Simulation summary

At the r2SCAN+U+rVV10 level, monoclinic Sn2Cu7K2O12 in C2/m, monoclinic shows a largest atomic moment of 0.72 μB, a magnetisation of 0.00 T and a lead of parallel spins over the best other order of -3 meV per magnetic atom.
According to r2SCAN+rVV10, Ba7Ti8O24 in Pm-3m (remark: the magnetic order is undecided) has a largest atomic moment of 0.10 μB, a magnetisation of 0.05 T, a size of the spin polarisation at Fermi level of 79 % and a lead of parallel spins over the best other order of 1.5 meV per magnetic atom.
At the r²SCAN level, rhombohedral Ti5C3N in R3m, rhombohedral (remark: the magnetic order is undecided) shows a largest atomic moment of 0.28 μB, a magnetisation of 0.13 T, a size of the spin polarisation at Fermi level of 41 % and a lead of parallel spins over the best other order of 0.0 meV per magnetic atom.
According to r2SCAN+U, K3Mn2HfO6 in C2 (remark: the magnetic order is undecided) has a largest atomic moment of 4.25 μB, a magnetisation of 0.64 T and a lead of parallel spins over the best other order of 0.0 meV per magnetic atom.
In experiments on TiGdO3 (Pnma), the saturation moment per atom is 1.2 μB (single crystal, magnetometry). At the HSE level, perovskite TiGdO3 shows a largest atomic moment of 6.86 μB, a magnetisation of 1.19 T and a lead of parallel spins over the best other order of -15 meV per magnetic atom.
According to r2SCAN+U, TlAl7Cr7SnSb8O48 in C2 (remark: the magnetic order is undecided) has a largest atomic moment of 1.79 μB, a magnetisation of 0.22 T and a lead of parallel spins over the best other order of 0.0 meV per magnetic atom.
At the r²SCAN level, rhombohedral Pt3Ni in R-3m, rhombohedral shows a largest atomic moment of 1.14 μB, a magnetisation of 0.00 T, a size of the spin polarisation at Fermi level of 0.00 % and a lead of parallel spins over the best other order of -21 meV per magnetic atom.
At the r²SCAN level, orthorhombic In2AgRh3Mn2 in Pmmn, orthorhombic shows a largest atomic moment of 4.09 μB, a magnetisation of 0.83 T, a size of the spin polarisation at Fermi level of 5 % and a lead of parallel spins over the best other order of 19 meV per magnetic atom.
According to r²SCAN, hexagonal Sn3Pt2Co in P63/mmc, hexagonal (remark: the magnetic order is undecided) has a largest atomic moment of 0.54 μB, a magnetisation of 0.00 T, a size of the spin polarisation at Fermi level of 0.00 % and a lead of parallel spins over the best other order of -2 meV per magnetic atom.
In the lab, MnGeO3 (orthopyroxene (enstatite type), Pbca) shows an ordered moment of 4.37 μB (for Mn, 1.1 K, first Mn sublattice, neutron diffraction). At the HSE level, tetragonal manganese metagermanate in I41/a, tetragonal (remark: the magnetic order is undecided) shows a largest atomic moment of 4.37 μB, a magnetisation of 0.00 T and a lead of parallel spins over the best other order of -11 meV per magnetic atom.
At the r2SCANh level, monoclinic Sn5Ga19AuO40 in Cm, monoclinic (remark: the magnetic order is undecided) shows a largest atomic moment of 0.92 μB and a magnetisation of 0.03 T.
At the r2SCAN+U level, rhombohedral TiMn8Sr5Ba4O27 in R3m, rhombohedral shows a largest atomic moment of 2.57 μB, a magnetisation of 0.00 T and a lead of parallel spins over the best other order of -81 meV per magnetic atom.